compound, symmetry, case, measured, method, remark, result
orthorhombic lithium indium sulfide, -, -, "band gap = 3.57 eV (orthorhombic, direct)", PBE0@PBE, -, calculated energy band gap 4.02 eV
BaIn4Ge3, P4/mmm, on the lattice of BaIn4Si3, -, DFT-LDA, -, density of states within about 0.2 eV of the Fermi energy 0.536 states/eV per atom
Ni2GeSi, "P2_1, No. 4", under biaxial strain of +2% in the (001) plane, -, PET-OMat-S (machine-learned potential), -, V/N 12.5 A^3/atom
SrAl2SnO6, "I-42m, No. 121", external pressure of 6 GPa, -, PET-MAD-S 1.6 (machine-learned potential), -, V/N 10.0 A^3/atom
Fe2AsBr, "P3m1, No. 156", external pressure of 4 GPa, -, rVV10, -, V/N 18.7 A^3/atom
TiTa7Al2C6, "P3m1, No. 156", -, -, AM05, -, density of states within about 0.4 eV of the Fermi energy 0.253 states/eV per atom
wurtzite AlN, P63mc, +2% biaxial strain in the (0001) plane, -, GGA-PBEsol, -, elastic strain energy 11.12 meV atom⁻¹; average of the two in-plane principal stresses (tension taken as positive) 8.336 GPa
TiSiC2, P63mc, -2% biaxial strain in the (0001) plane, -, PET-MAD-S 1.6 (machine-learned potential), -, lowest q = 0 optical phonon frequency ν_opt (minus sign if imaginary) 118.4 1/cm
Ge8SiC, Imm2, +2.25% shear strain between [100] and [010], -, GGA-PBE, -, nearest-neighbor distance averaged over all atoms 2.360 Å; shortest C–neighbor distance in the first coordination shell 2.205 Å; maximum distance from C to its first-shell neighbors 2.205 Å
β-tungsten, -, -, volume = 16.42 Å³/atom (diffraction), PET-OMAD-S (machine-learned potential), -, V/N 15.9 A^3/atom
W3MoSe2Te6, "Pm, No. 6", under biaxial strain of -4.5% in the (001) plane, -, r2SCAN+D3(BJ), -, density of states within about 0.4 eV of the Fermi energy 0.252 states/eV per atom; elastic strain energy 64.99 meV atom⁻¹; average of the two in-plane principal stresses (tension taken as positive) -9.988 GPa
K2ClBr, "R-3m, No. 166", -, -, GGA-PBEsol, -, V/N 32.8 A^3/atom
vacancy-ordered double perovskite Rb2SnCl6, Fm-3m, -3% uniaxial strain along [110], -, AM05, doubtful, harmonic mean of the directional hole effective masses 1.544 m0
Sn2Ge3Si3, "R3m, No. 160", -, -, GGA-PBE, -, heat of formation 0.11 eV atom⁻¹
HfSeO, -, sheet, -, DFT-LDA, doubtful, ionization potential 4.27 eV
K2PdC2, "P-3m1, No. 164", under biaxial strain of -1.5% in the (10-10) plane, -, r²SCAN, doubtful, electron band mass 0.36 m0
BiInSe3, -, "two-dimensional crystal, biaxial strain ε∥ = +1.5%", -, MACE-MPA-0 (machine-learned potential), -, "elastic strain energy 3.472 meV atom⁻¹; average in-plane stress σ2D (+ tensile, − compressive) 1.245 N/m"
Mg4ZnO5, "I4/m, No. 87", under biaxial strain of +1% in the (001) plane, -, GGA-PBEsol, -, elastic strain energy 1.625 meV atom⁻¹; average of the two in-plane principal stresses (tension taken as positive) 2.966 GPa
GeSi2N4, "Imma, No. 74", under biaxial strain of +1.6% in the (001) plane, -, SevenNet-l3i5 (machine-learned potential), -, elastic strain energy 6.773 meV atom⁻¹; average of the two in-plane principal stresses (tension taken as positive) 7.355 GPa
21R-silicon carbide, -, -, "SiC (α, wurtzite, P63mc): electron mass = 0.6 m_e", GFN1-xTB (tight binding), -, electron band mass 0.57 m0
SiCO4, P21, +0.8% biaxial strain in the (010) plane, -, r²SCAN, -, maximum distance from C to its first-shell neighbors 1.391 Å; strain along the (010) plane normal -0.151 %
CaZn3O4, "Amm2, No. 38", -, -, SevenNet-l3i5 (machine-learned potential), -, lowest q = 0 optical phonon frequency ν_opt (minus sign if imaginary) 44.91 1/cm
TaNbMo2, "P2/m, No. 10", -, -, GGA-PBEsol, -, density of states within about 0.2 eV of the Fermi energy 0.644 states/eV per atom; average band velocity magnitude at EF 6.325 10⁵ m/s; polarization-averaged intraband plasma energy 7.840 eV; direction-averaged ρλ 6.798 10⁻¹⁶ Ω m²
Cd4Sn2SiGeO12, "R-3, No. 148", -, -, RPBE, doubtful: it includes the strain energy of another functional's geometry, heat of formation -1.30 eV atom⁻¹
Ca4HfN4, P-1, -1% biaxial strain in the (100) plane, -, PBE0@PBE, -, calculated energy band gap 2.95 eV
Cd2BiCl, R-3m, -, -, GGA-PBE, -, D_calc 6.662 g/cc; nearest-neighbor distance averaged over all atoms 3.057 Å; lattice parameter a 4.373 Å; lattice parameter c 21.19 Å; average nearest-neighbor distance at the 6-coordinate Bi site 3.032 Å
MgAl2, "Fd-3m, No. 227", -, -, SCAN, -, density of states within about 0.2 eV of the Fermi energy 0.329 states/eV per atom
stannous bromide, "Pnma, No. 62", -, -, r2SCAN+rVV10, doubtful, harmonic mean of the directional hole effective masses 2.398 m0
LaFeGe, P-62m, -, -, GGA-PBE, -, density of states within about 0.2 eV of the Fermi energy 0.798 states/eV per atom; spin polarization near the Fermi level -18.72 %; highest spin moment of any atom 2.651 μ_B
BaFe2S4, "I4/m, No. 87", -, -, DFT-LDA, -, V/N 18.7 A^3/atom
As3Se2S, "P-3m1, No. 164", -, -, DFT-LDA, doubtful, density of states within about 0.2 eV of the Fermi energy 0.574 states/eV per atom
TaNbNi2Al4, "Cm, No. 8", external pressure of 10 GPa, -, RPBE, -, V/N 14.1 A^3/atom